First-principles data

[r2SCAN] RhSn (P6/mmm, hexagonal): volume per atom = 19.4 Å³ per atom; vs expt.: RhSn (P213): volume 16.92 Å³/atom (diffraction)
[r2SCAN] Y12InAl7 (I4/mcm, tetragonal): volume per atom = 26.8 Å³ per atom
[r2SCAN] SrCa2Mg2Ga2 (R-3m, rhombohedral): volume per atom = 28.4 Å³ per atom
[r2SCAN] Y2Au4ZnAl3 (P-4m2, tetragonal): volume per atom = 19.4 Å³ per atom